First-principles data

We ran PBEsol+DMFT on Ti6AgAl (space group P-6m2) and found that its largest paramagnetic-state d-shell local moment at long times is 0.339 μB, its maximum instantaneous local moment of a d shell is 1.707 μB and its m*/m_band is 1.318.
When Sn3TiS4Se4 (space group P3m1, trigonal) is calculated with HSE06+D3(BJ) (remark: doubtful), the hole conductivity effective mass (directional harmonic mean) is 0.518 m₀.
When GeSi5 (space group P2/m, monoclinic) is calculated with HSE06, the computed E_g^dir is 1.262 eV.
When delta′-Ti2N (+2% equibiaxial strain in (001)) is calculated with HSE06, the lowest ω_opt(Γ) (< 0 if imaginary) is 224.1 cm^-1.
We ran PBEsol on Cu2AgBr4 (space group I-4, tetragonal) (at the lattice parameters of AgCu2I4) and found that its lowest ω_opt(Γ) (< 0 if imaginary) is 39.52 cm^-1.
We ran optB88-vdW on Bi3Al2Ga (space group Imm2, orthorhombic) (remark: without LO-TO splitting) and found that its highest phonon wavenumber at q = 0 (without LO–TO splitting) is 268 cm^-1.
When Mg3ZnO4 (space group P4/mmm) is calculated with r²SCAN, the isotropic average of the lattice thermal conductivity tensor at room temperature is 22.04 W/(m K), the lattice thermal conductivity κ_⊥ (normal to c) at room temperature is 24.58 W/(m K), the κ_ph ∥ c at room temperature is 16.97 W/(m K) and the average lattice thermal conductivity of the isotopically pure crystal at room temperature is 22.87 W/(m K).
We ran PBEsol on ordered Cs0.5K0.5NaTe (space group P4mm, tetragonal) and found that its bulk modulus B_0 is 17 GPa.
When Al2Si2SO5 (space group Cm, monoclinic) is calculated with PBEsol (remark: doubtful), the hole conductivity effective mass (directional harmonic mean) is 2.049 m₀.
We ran HSE12s on Ni2PdO4 (space group Cmmm) (remark: not the ground state) and found that its magnetic moment per atom is 0.57 μB per atom.
We ran PBEsol on Al3NP2 (space group Imm2, orthorhombic) (remark: doubtful: the gap is so narrow that the bands may be inverted) and found that its electron effective mass m* is 0.34 m₀.
We ran r²SCAN on Zr4CN3 (space group Pm-3m, cubic) (remark: without LO-TO splitting) and found that its highest phonon wavenumber at q = 0 (without LO–TO splitting) is 534 cm^-1.
We ran HSE06 on BVO4 (space group I-4, tetragonal) and found that its formation energy from the elements is -2.42 eV/atom.
We ran PET-OMat-S (machine-learned potential) on CoIr3Ni (space group Cm) and found that its S-wave velocity of the polycrystalline material is 2.833 km s⁻¹ and its Debye temperature Θ_D from the average sound velocity is 397.5 K.
When InB2AsSb2 (space group P3m1, trigonal) is calculated with HSE06, the computed band-gap energy is 0.00 eV.
We ran r²SCAN on Ni2CoIrSi2 (space group P4mm, tetragonal) and found that its mean atomic volume is 11.8 Å3/atom.
We ran r²SCAN on AgCuZn4 (space group P4/mmm) (remark: without LO-TO splitting) and found that its highest phonon wavenumber at q = 0 (without LO–TO splitting) is 216 cm^-1.
Measurements on Nb (Im-3m) find a volume of 18.07 Å³/atom (diffraction). We ran HSE06 on Nb (space group Fddd, orthorhombic) and found that its mean atomic volume is 18.2 Å3/atom.
When MnPd2PtO6 (space group Cmmm) is calculated with vdW-DF2, the mean atomic volume is 12.4 Å3/atom.
We ran PET-OMat-S (machine-learned potential) on Sc2Te (space group I4/mmm, tetragonal) (+1.5% equibiaxial strain in (001)) and found that its energy difference ΔE with respect to the unstrained lattice is 3.454 meV per atom and its direction-averaged in-plane stress σ_ip (positive for tension) is 1.590 GPa.
We ran HSE06 on Mg2Cu3S4Te (space group R3m) and found that its near-Fermi-level density of states (DOS, window half-width ≈ 0.2 eV) is 0.504 states/eV per atom.
We ran PBEsol on AlNi2Co (space group R-3m, rhombohedral) and found that its mean atomic volume is 11.2 Å3/atom.
We ran SevenNet-l3i5 (machine-learned potential) on fluorite-type Al2Pt (space group Fm-3m, cubic) (remark: without LO-TO splitting) and found that its highest phonon wavenumber at q = 0 (without LO–TO splitting) is 237 cm^-1.
We ran r²SCAN on Al4Cu2Pt (space group Cmmm, orthorhombic) (remark: without LO-TO splitting) and found that its highest phonon wavenumber at q = 0 (without LO–TO splitting) is 379 cm^-1.